YAuSn (No. 186) by r2SCAN+rVV10 → cell volume per atom 23 Å³/atom [observed: volume 22.87 Å³/atom (diffraction)]
Lu₃Cu₄Sn₄ (No. 12) by r2SCAN → cell volume per atom 20 Å³/atom
RbAl(HPO₃)₂ (No. 164) by r2SCAN → cell volume per atom 14 Å³/atom
CsTl₄Cl₅ (No. 83) by r2SCAN+rVV10 → cell volume per atom 29 Å³/atom
potarite (PdHg) by r2SCAN → cell volume per atom 17 Å³/atom [observed: volume 16.95 Å³/atom (diffraction)]
RaAgAs (No. 194) by r2SCAN+rVV10 → cell volume per atom 29 Å³/atom
monoclinic Ga2S3 (Cc) by r2SCAN → cell volume per atom 22 Å³/atom [observed: volume 21.34 Å³/atom (294 K, diffraction)]
TlBi(AsO₄)₂ (No. 5) by r2SCAN+rVV10 → cell volume per atom 13 Å³/atom
PbZn₂SnO₆ (No. 148) by r2SCAN+rVV10 → cell volume per atom 12 Å³/atom
Y₃CNF₂ (No. 166) by r2SCAN → cell volume per atom 15 Å³/atom
wurtsalt ZnZrN2 (P3m1) by r2SCAN+D4 → cell volume per atom 12 Å³/atom
Y₂Rh₅B₂Sb (No. 127) by PBEsol → cell volume per atom 15 Å³/atom
Zr2Ru3Sb2 (R3m) by r2SCAN → cell volume per atom 18 Å³/atom
SrPbSnF₆ (No. 39) by r2SCAN+rVV10 → cell volume per atom 16 Å³/atom
Lu₆WO₁₂ (No. 148) by r2SCAN → cell volume per atom 13 Å³/atom
NaNi₂P₂ (No. 139) by PBE → cell volume per atom 14 Å³/atom
HfInB (P-3m1) by r2SCAN → cell volume per atom 16 Å³/atom
Lu₃Y₂Pt₂Sn (No. 121) by r2SCAN → cell volume per atom 25 Å³/atom
LaTeCl (Pnma) by r2SCAN → cell volume per atom 29 Å³/atom
Nd4PO4I (Cmcm) by r2SCAN → cell volume per atom 22 Å³/atom
RbGeBr₃ (rubidium germanium tribromide) (No. 161) by r2SCAN+rVV10 → cell volume per atom 34 Å³/atom [observed: RbGeBr3 (Pna21): volume 34.80 Å³/atom (diffraction)]
InSbO₄ (indium antimonate) (No. 113) by r2SCAN+rVV10 → cell volume per atom 12 Å³/atom
TiPt₃ (No. 139) by PBE → cell volume per atom 15 Å³/atom [observed: TiPt3 (P-3m1): volume 14.61 Å³/atom (diffraction)]
RaAcI₅ (No. 11) by r2SCAN+rVV10 → cell volume per atom 47 Å³/atom